Compound; Symmetry; System; experiment; Functional; Remark; Result
pristine Ir(111); -; "reaction BuSH → C4H9S* + H* (by C-H scission; BuSH = butanethiol), 1.02 nm² cell"; -; optB88-vdW//r2SCAN+rVV10; r2SCAN+rVV10 missed its lab check on barriers; "ΔE‡ (from the adsorbed state) 0.90 eV; saddle-point energy relative to the isolated reactants -0.78 eV"
aqueous reaction HF + H11N5Si3 (SMILES N[Si]1(N)N[SiH2]N[SiH2]N1) → SiF(NH2)2(NHSiH2NHSiH2NH2); -; undissociated molecules at 1 mol/L in pure water, no explicit solvent; -; DLPNO-CCSD(T)/CBS//B3LYP-D4 plus ωB97M-V/SMD solvation; "checked against only a few measurements; the continuum hydrates HF too weakly"; ΔG_rxn at 25 °C -63.2 kJ mol⁻¹
the reaction SiI2CH3* → SiICH3* + I* on Si-terminated tetragonal WSi2(112); -; -; -; harmonic transition-state theory on RPBE//rev-vdW-DF2; -; "log10 of the forward rate constant in s⁻¹ at 200 °C 8.8; log10 of the forward rate constant in s⁻¹ at 300 °C 9.4; log10 of the forward rate constant in s⁻¹ at 400 °C 9.9; log10 kb (s⁻¹ per site, unit coverages) at 300 °C 6.4"
polar orthorhombic (Pca21) ZrO2 with uncompensated vacancies on 3.12% of the O sites; -; (111) film at +2% biaxial strain, Zr32O62 cell, single domain, axis 1 the long one and 3 along the polarization as counted from fluorite; -; DFT (LDA); not checked against measurements; "elastic stiffness C44 80 GPa; elastic stiffness C55 78 GPa; elastic stiffness C66 115 GPa"
F at the Σ3 (111)[1-10] symmetric tilt grain boundary in fcc Rh; -; one solute atom per 0.75 nm²; -; DFT (r2SCAN); this method missed its lab check; solute binding energy at the most stable site relative to a substitutional site in bulk Rh, negative if bound -0.17 eV
Si(100)-2×1 saturated with coadsorbed OH and H (one pair per dimer, all OH on one side of the row); -; reaction O-H* + SiH(NMe2)3 → O-SiH(NMe2)2* + HNMe2 (first ligand exchange), 1.18 nm² cell; -; r2SCAN+rVV10; so low a frequency is only rough; imaginary wavenumber of the transition state (lower limit) 94 cm^-1
aqueous-phase scission of the Si-O linkage by NH₂O⁻ in the Si(CH₃)(OH)₂-OSiH₃ cluster representing an organosilicate low-κ dielectric; -; 3 further explicit waters, etchant at 1 mol/L, associative path; -; ωB97M-V/C-PCM//B3LYP-D4; this method missed its lab check; "reactant-complex free energy at 25 °C, referenced to the free reactants -31.3 kJ mol⁻¹; ΔG‡(TS1) vs. separated reactants (Si–O formation, 25 °C) 19.1 kJ mol⁻¹; relative Gibbs energy of the intermediate adduct (25 °C, separated reactants taken as zero) 7.4 kJ mol⁻¹; G(TS2) − G(separated reactants) for the Si–O bond-breaking step at 25 °C 26.8 kJ mol⁻¹; ΔG of the product complex vs. separated reactants (25 °C) -18.1 kJ mol⁻¹"
an O vacancy with added 2 F near the interface of amorphous HfO2 on amorphous InGaZn4O7; -; 1.8 Å into the amorphous HfO2 from interface 1; -; HISS; "one site in one model; the defect moves or rebonds away from this site; a lower structure may be missing; not checked against measurements"; "binding energy of 2 F relative to free atoms (positive = bound), with the Fermi level at the valence band maximum of amorphous InGaZn₄O₇ 2.24 eV; energy released on binding 2 free F atoms, for EF at mid-gap of amorphous InGaZn₄O₇ 5.63 eV; binding energy of 2 F relative to free atoms (positive = bound), with the Fermi level at the conduction band minimum of amorphous InGaZn₄O₇ 9.03 eV"
bond scission in SiFI₂* yielding SiI₂* + F* on hexagonal MoSi₂(101̄1) terminated by Si atoms; -; -; -; r2SCAN+rVV10//rev-vdW-DF2; "not checked against measurements; an adsorbate has partly split; the surface itself rearranges"; ΔE_rxn (species adsorbed separately) -0.31 eV
MoOBr₄/Mo₃Si(110) (Si-terminated); -; -; -; optB88-vdW//rev-vdW-DF2; the same calculation in rev-vdW-DF2 missed its lab check; "adsorption energy, with more negative values meaning stronger binding -3.80 eV; formation energy referenced to solid Mo and gas-phase HBr, H₂O and H₂ -5.21 eV"
amorphous indium gallium zinc oxide (In:Ga:Zn = 1:1:2 in atomic ratio) with interstitial fluorine; -; at a site where it rests at charge -1 as a fluoride ion, with F bonded to Zn at 2.27 Å, In at 2.29 Å, In at 2.31 Å, Fermi level at the conduction band minimum, against ½F2; -; hybrid DFT (HSE06); "a learned potential made the glass; not checked against measurements; one site in one model"; E_form, charge state -1 -3.16 eV
Al(111)/w-Al₀.₆₇Sc₀.₃₃N(0001)/Al(111) capacitor in short circuit; -; 8 cation planes thick, ordered alloy with zigzag chains of the rarer cation, fcc Al strained to fit the film, abrupt single-domain model, with 1 N removed and 1 O added for each outermost cation at its top interface, polarized toward the top interface; -; LDA on r2SCAN+rVV10 geometries; "not checked against measurements; an electrode reconstructed; carriers spilled into the film in r2SCAN+rVV10, so barriers and fields reflect a pinned band edge, not the interface"; electric field in the film perpendicular to the interfaces (positive in the polarisation direction) -5.4 MV/cm
SrGaSn; P6₃/mmc; -; a = 4.552, c = 18.664 Å (diffraction); DFT (r2SCAN); -; "cell length a 4.555 Å; cell parameter along the c axis 18.992 Å"
two-atom system of uncharged O and Tc in free space; -; lowest electronic state found, head-on collision, by centre-of-mass energy; -; scalar-relativistic Hartree-Fock; not checked against measurements; "r_min at 1 eV 1.449 Å; r_min at 3 eV 1.384 Å; r_min at 10 eV 1.218 Å; r_min at 30 eV 1.035 Å; r_min at 100 eV 0.826 Å; r_min at 300 eV 0.644 Å"
non-crystalline In–Ga–Zn oxide with [In]:[Ga]:[Zn] = 1:1:4; -; O atom (bonded to 1 Ga and 2 Zn at 1.79 to 1.94 Å), defect-free, quenched sample 1; -; HSE06 on r2SCAN geometries; "such values missed their lab check; a learned potential made the glass"; ¹⁷O NMR quadrupolar coupling parameter C_Q 5.44 MHz
reduced-density amorphous InGaZnO₄ (ρ = 5.24 g cm⁻³); -; "Zn atom (neighbours O at 1.89, 1.92, 2.05 and 2.08 Å; nearest metal In at 2.92 Å; 2.36 Å from the defect) at interstitial H (charge +1; as a hydroxyl; nearest metals Zn at 2.4 Å, In at 2.5 Å, In at 2.7 Å, In at 2.7 Å and Zn at 3.6 Å)"; -; r2SCAN ΔSCF; "not checked against measurements; a learned potential made the glass; without the cell's charged background, about 0.2 eV higher per unit of positive charge"; Zn 2p core-level shift (CLS) from the mean Zn binding energy in the pristine film 0.00 eV
gaseous ZrOCl⁺; -; singlet, cation of: chlorooxozirconium; -; ωB97X-D3(BJ); -; energy of zero-point vibrations 0.109 eV
LaOsSi₃; I4mm; r2SCAN structure; -; r2SCAN + Boltzmann transport with a constant mean free path; this method missed its lab check; "apparent carrier concentration from the magnitude of the mean Hall coefficient at 295 K 4.56 ×10²² cm⁻³; Hall mobility at 295 K normalized to a 1 nm mean free path 0.778 cm²/Vs"
the reaction TiCpCl3* + H* → TiCpCl2* + HCl* on Si-terminated C49-TiSi2(021) (axes a < c < b); -; -; -; harmonic transition-state theory on rev-vdW-DF2; "this method missed its lab check on barriers; only an estimate, as no saddle converged"; "log10(kf/s⁻¹) at 200 °C, per site at unit coverages 3.2; log10(kf/s⁻¹) at 300 °C, per site at unit coverages 4.9; log10(kf/s⁻¹) at 400 °C, per site at unit coverages 6.1"
first transition state in the aqueous cleavage of the Si-O bond of Si(OH)2-O in the ring Si(OH)2O(Si(OH)2O)3 (a cluster model of SiO2) by H3PO4; -; "3 further explicit waters, etchant at 1 mol/L, associative path; at this point: Si-O forms"; -; B3LYP-D4/C-PCM; -; "Si-O bond distance (bond to the leaving group) 1.642 Å; imaginary frequency magnitude 115 cm^-1; Si···O distance for the bond being formed 2.208 Å; angle θ between the incipient bond and the bond to the leaving group (LG) 85 deg"
amorphous SiO₂ with an OH coverage of 4.1 nm⁻²; -; etch step (*O)2SiF(OH) + HF(g) + NH3(g) → (*O)SiF2(OH) + *OH + NH3(g) (HF breaking the Si-O back bond, with NH3 as the proton's relay), at a site where one Si atom starts bonded to F at 1.59, O at 1.59, O at 1.61, O at 1.63 Å, 1.45 nm² cell; -; transition-state theory on RPBE//r2SCAN+rVV10; "r2SCAN+rVV10 missed its lab check on barriers; one patch of a glass that a learned potential made; one site of one small amorphous model; the products lie above the transition state; the reference surface relaxed to a lower form; the surface is metastable, as it has a lower form"; "log10 k (k in s⁻¹) at 25 °C, starting from the adsorbed state 1.4; log10 k (k in s⁻¹) at 250 °C, starting from the adsorbed state 6.1; log10 k (k in s⁻¹) at 600 °C, starting from the adsorbed state 8.6"
surface reaction CH₃C(CH₃)OH_ads → CH₃C(CH₃)O_ads + H_ads on single-crystal Mo(110); -; -; -; optB88-vdW//rev-vdW-DF2; not checked against measurements; ΔE_rxn (species adsorbed separately) -1.36 eV
hafnia (HfO₂); Pca2₁; Arᵢ migration, path: the lowest for long-range travel along one line, charge 0; -; DFT (r2SCAN); not checked against measurements; "ΔP_min, lowest principal value of the transition-state elastic dipole tensor less the orientational average of the ground-state one (P > 0 for expansion) -14.8 eV; middle eigenvalue of ΔP = P_saddle − ⟨P_ground state⟩, with ⟨ ⟩ the average over orientations (positive for lattice expansion) 6.2 eV; maximum eigenvalue of the elastic dipole difference P_saddle − ⟨Pgs⟩, with ⟨ ⟩ the average over orientations (positive = expansive) 10.3 eV"
non-crystalline In–Ga–Zn oxide with [In]:[Ga]:[Zn] = 2:1:1; -; In atom (bonded to 6 O at 2.09 to 2.45 Å), defect-free, quenched sample 5; -; LAK on r2SCAN geometries; "such values missed their lab check, which had only other elements; a learned potential made the glass"; C_Q (e²qQ/h) of ¹¹⁵In -184 MHz
the gas-phase dissociative ionization e⁻ + BCl2(NH2) → BCl(NH2)⁺ + Cl + 2 e⁻; -; -; -; r2SCAN-D4//ωB97X-D3(BJ); not checked against measurements; 0 K thermochemical threshold energy 12.01 eV
CsCl-type NiAl Σ3 (112)[11̄0] symmetric tilt boundary with Ta replacing Ni; -; 1.24 solute atoms per nm²; -; LAK + Landauer transport; "the same calculation in r2SCAN missed its lab check on pure metals' clean boundaries; may not be converged"; "added area-specific resistance vs. the undoped boundary 0.347 fΩ m²; resistance–area product (RA) 0.654 fΩ m²; mean electron reflection probability 40.6 %; area-normalized Landauer conductance 0.6208 ×10¹⁵ S/m²"
ScAl₇N₈; Cm; Cl(N) defect, an ordered alloy, on the 2a site with 4 Al neighbours at a mean 1.94 Å; -; r2SCAN with HSE06 band edges; "not converged with the cell's size; a charge may not be stable; the host's gap may be too narrow"; "charge-state transition level (0/-) referenced to the VBM 5.21 eV; charge-state transition level (0/-) under the CBM 0.14 eV"
a-Si₃N₄ with 4.3 NH₂/nm² and 4.3 NH/nm²; -; CF3COOH adsorbed, 1.16 nm² cell, gas at 10 Pa; -; transition-state theory on optB88-vdW//r2SCAN+rVV10; "not checked against measurements; one patch of a glass that a learned potential made; the slab has a lower form"; log10 θeq of the intact molecule at 250 °C, neglecting reactions -4.2
Si(001)-(2×1) with H on the surrounding sites and one subsurface C atom right under the reaction site; -; reaction SiH2Cl2(g) → SiH2Cl* + Cl* (dissociative adsorption) at the two atoms of one dimer (bare Si and bare Si), 2.36 nm² cell; -; r2SCAN+rVV10; -; "bond distance of the new Si-Si bond in the product state 2.33 Å; r(Cl-Si), bond formed, in the product geometry 2.09 Å"
fluorite-type CoSi2; Fm-3m; C on Si's site; -; RPBE; not checked against measurements; "relaxation volume -6.6 Å^3; formation energy sensitivity to equibiaxial tensile strain in the (001) plane, ∂E_form/∂ε 53 meV/%; dE_f/dε (uniaxial stress ∥ [100], tensile ε > 0) 16 meV/%"
PH₃ on the Si-terminated PtSi(011) surface (axes b < a < c); -; -; -; detailed balance with unit sticking on rev-vdW-DF2; this method missed its lab check on binding energies; "log10 of the desorption rate constant in s⁻¹ at 200 °C 8.2; log10 of the desorption rate constant in s⁻¹ at 300 °C 9.4; log10 of the desorption rate constant in s⁻¹ at 400 °C 10.3"
the reaction Ru(PF3)* → Ru* + PF3* on Ru(0001) precovered with 5.9 CO per nm²; -; 1.02 nm² cell; -; optB88-vdW//rev-vdW-DF2; "the same calculation in rev-vdW-DF2 missed its lab check on clean surfaces' barriers; the clean surface's value is doubtful"; ETS(covered) − ETS(clean), both relative to the gas phase 0.29 eV